First-principles data

## NbV3O8 (Cm), spins ferromagnetic
DFT-HSE06 results
total magnetic moment per atom: 0.33 μB/atom

## orthorhombic Mn₂Fe₃Ni₇ (Fmmm, #69), under biaxial strain of -1% in the (001) plane
DFT-PBEsol results
total magnetic moment per atom: 1.44 μB/atom

## Ni2AuAg (Pmm2)
DFT-r2SCAN results
total magnetic moment per atom: 0.25 μB/atom

## NaCrO2 (C2/m), at 4 GPa
RPBE results
total magnetic moment per atom: 0.00 μB/atom

## orthorhombic CoPd₃B₂ (Fmm2, #42), in the CoNi₃B₂ lattice
optB86b-vdW results
total magnetic moment per atom: 0.00 μB/atom

## orthorhombic HfWTi₂O₈ (Cmmm, #65), uniaxial strain ∥ [100]: -3%
PBEsol+U results
total magnetic moment per atom: 0.17 μB/atom

## monoclinic MnFe₃ (C2/m, #12), uniaxial strain ∥ [001]: +1.5%
DFT-PBE results
total magnetic moment per atom: 0.00 μB/atom

## hexagonal Hf₉Re₄Fe (P6₃/mmc, #194)
DFT-PBE results
total magnetic moment per atom: 0.00 μB/atom

## tetragonal CoPd₃ (P4/mmm, #123), external pressure of 16 GPa
DFT (LDA) results
total magnetic moment per atom: 0.68 μB/atom
lab value: CoPd3 (alloy, Fm-3m) at ambient pressure: saturation moment per atom = 0.85 μB (magnetic induction)

## CdMnO2 (R-3m), at 10 GPa
DFT (LDA) results
total magnetic moment per atom: 1.24 μB/atom

## hexagonal CoZn (P6/mmm, #191), AFM, alternating (0001) planes
DFT-PBE results
total magnetic moment per atom: 0.00 μB/atom

## monoclinic MnGeS₂ (C2/m, #12), -1.5% biaxial strain in (001), no Poisson relaxation
LDA+U results
total magnetic moment per atom: 0.00 μB/atom

## hexagonal KMnZn₃F₉ (P6̄c2, #188)
PBE+U results
total magnetic moment per atom: 0.36 μB/atom

## tetragonal Cu₂MnSnTe₄ (I4̄2m, #121)
DFT-PBEsol results
total magnetic moment per atom: 0.56 μB/atom

## monoclinic cuprous chromite (C2/m, #12)
PBEsol+U results
total magnetic moment per atom: 0.00 μB/atom

## tetragonal MnCoNi₆ (P4/mmm, #123)
DFT-r2SCAN results
total magnetic moment per atom: 1.24 μB/atom

## tetragonal NaKCoF₄ (I4mm, #107), in the NaKMnF₄ lattice
vdW-DF results
total magnetic moment per atom: 0.43 μB/atom

## cubic LiCNi₃ (Pm3̄m, #221)
DFT (LDA) results
total magnetic moment per atom: 0.06 μB/atom

## rhombohedral Mn₂HfSnO₆ (R3, #146)
DFT-PBE results
total magnetic moment per atom: 0.00 μB/atom

## orthorhombic FeIr₂In₇ (Fmm2, #42)
DFT-PBE results
total magnetic moment per atom: 0.21 μB/atom

## MnCoFe6 (R-3m)
DFT-PBE results
total magnetic moment per atom: 2.06 μB/atom

## FeNiB (Ima2), at 4 GPa
DFT (LDA) results
total magnetic moment per atom: 0.58 μB/atom

## CoRu (P4/mmm)
DFT-PBEsol results
remark: doubtful
total magnetic moment per atom: 0.18 μB/atom

## TiBiFe2O6 (R3), at 6 GPa
DFT (LDA) results
remark: not the ground state
total magnetic moment per atom: 0.84 μB/atom

## monoclinic CaMn₂O₄ (C2/c, #15)
revPBE results
total magnetic moment per atom: 0.00 μB/atom

## tetragonal Sr₂TiRuO₆ (P4/mmm, #123), external pressure of 4 GPa
DFT-PBEsol results
remark: doubtful
total magnetic moment per atom: 0.05 μB/atom

## monoclinic AgSnFe₂F₉ (C2/c, #15)
DFT-r2SCAN results
total magnetic moment per atom: 0.00 μB/atom

## hexagonal manganese diboride (P6/mmm, #191), +3% biaxial strain in (0001), no Poisson relaxation
DFT-PBEsol results
total magnetic moment per atom: 0.00 μB/atom
lab value: unstrained MnB2 (AlB2 type, P6/mmm): saturation moment per atom = 0.0633 μB

## Rb3Fe2F9 (P63/mmc)
DFT-r2SCAN results
total magnetic moment per atom: 0.71 μB/atom

## WV2MoO10 (P-4), -1% uniaxial strain along [100]
DFT-HSE06 results
total magnetic moment per atom: 0.14 μB/atom

## orthorhombic Fe₂CoPt (Amm2, #38)
DFT-PBE results
total magnetic moment per atom: 1.87 μB/atom

## tetragonal RuNi₆Al (P4/mmm, #123)
DFT-PBEsol results
total magnetic moment per atom: 0.40 μB/atom